First-principles data

demicheleite-(Br) (bismuth sulfobromide), (100) plane strained biaxially by +3% | PBE+D3(BJ) | unit-cell parameter a 7.952 angstrom | cell length b 4.176 angstrom | c-axis length 10.02 angstrom | density 6.407 g/cc | average nearest-neighbor distance 2.767 angstrom | shortest Bi–neighbor distance in the first coordination shell 2.619 angstrom; vs measured: BiSBr (Pnma): a = 8.155, b = 4.064, c = 9.86 Å (powder X-ray diffraction, on the paper's own axes); unstrained BiSBr (Pnma): density = 6.83 g/cm³ (298 K, X-ray)
WSeTe, sheet, +1.5% uniaxial strain along a shortest lattice vector | PBE | unit-cell parameter a 3.412 angstrom | cell length b 6.255 angstrom | average nearest-neighbor distance 2.639 angstrom | thickness excluding van der Waals radii 3.762 angstrom | shortest Te–neighbor distance in the first coordination shell 2.849 angstrom | d_max from Te to its first coordination shell 2.851 angstrom
InGaSe2 (No. 187) | PBE+D3(BJ) | unit-cell parameter a 3.900 angstrom | c-axis length 16.30 angstrom | density 5.298 g/cc | average nearest-neighbor distance 2.557 angstrom
PdNi3Ge2Si2 (No. 6), (100) plane strained biaxially by +1.6% | PBEsol | unit-cell parameter a 5.258 angstrom | cell length b 3.464 angstrom | c-axis length 5.906 angstrom | density 7.471 g/cc | average nearest-neighbor distance 2.335 angstrom | shortest Si–neighbor distance in the first coordination shell 2.300 angstrom
TiSiC2 (No. 156) | PBEsol | unit-cell parameter a 3.241 angstrom | c-axis length 5.057 angstrom | density 3.609 g/cc | average nearest-neighbor distance 1.913 angstrom | shortest Si–neighbor distance in the first coordination shell 1.881 angstrom | d_max from Si to its first coordination shell 1.933 angstrom
SnPb5C4Ge2 (No. 156), under an applied pressure of 1 GPa | PBEsol | unit-cell parameter a 3.628 angstrom | c-axis length 22.14 angstrom | density 8.870 g/cc | average nearest-neighbor distance 2.395 angstrom | shortest Ge–neighbor distance in the first coordination shell 2.784 angstrom | d_max from Ge to its first coordination shell 3.054 angstrom
MoTe4Br (No. 2), under an applied pressure of 1 GPa | r2SCAN+D3(BJ) | unit-cell parameter a 6.811 angstrom | cell length b 7.731 angstrom | c-axis length 7.758 angstrom | density 6.499 g/cc | average nearest-neighbor distance 2.752 angstrom | shortest Br–neighbor distance in the first coordination shell 2.947 angstrom
HfZr2TiSe8 (R3m), at 2 GPa | PBEsol | unit-cell parameter a 4.881 angstrom | c-axis length 35.16 angstrom | density 7.146 g/cc | average nearest-neighbor distance 2.621 angstrom | shortest Se–neighbor distance in the first coordination shell 2.507 angstrom | d_max from Se to its first coordination shell 2.899 angstrom